α-silicon nitride by GGA-PBEsol => lattice constant a 7.775 angstrom, lattice parameter c 5.636 angstrom, calculated density 3.158 g/cc, mean nearest-neighbour distance 1.732 angstrom, smallest first-neighbour distance of silicon 1.726 angstrom, maximum first-shell Si–neighbour separation r<sub>max</sub> 1.753 angstrom; vs measured: a = 7.75, c = 5.62 Å (α), density = 3.2 g/cm³ (α, ceramic, hot pressed)
MgCdHF3 [Cmcm], +0.5% biaxial strain in the (001) plane by GGA-PBEsol => mean atomic volume 12.5 A^3/atom
Cu2PbO2 [C2/c] by WC => mean atomic volume 14.5 A^3/atom; vs measured: volume = 15.08 Å³/atom (diffraction)
PbGe<sub>2</sub>SnTe<sub>5</sub> [P3m1], biaxial ε<sub>∥</sub> = +3%, (0001) plane by rev-vdW-DF2 => density of states within about 0.2 eV of the Fermi energy 0.501 states/eV per atom, E<sub>strained</sub> − E<sub>unstrained</sub> 8.087 meV per atom, direction-averaged in-plane stress σ<sub>ip</sub> (positive for tension) 1.333 GPa
Fe<sub>2</sub>Co<sub>3</sub>Ag<sub>3</sub> [Pmmm] by MACE-MPA-0 (machine-learned potential) => mean atomic volume 13.9 A^3/atom
ZrAl3-type Pd<sub>3</sub>In by PET-OMat-S (machine-learned potential) => formation energy from the elements -0.46 eV per atom
SiGe [P3m1], biaxial ε<sub>∥</sub> = +3.6%, (0001) plane by LDA => E<sub>strained</sub> − E<sub>unstrained</sub> 30.82 meV per atom, direction-averaged in-plane stress σ<sub>ip</sub> (positive for tension) 6.193 GPa
KBaI<sub>3</sub> [Pnma] by GGA-PBE => mean atomic volume 51.1 A^3/atom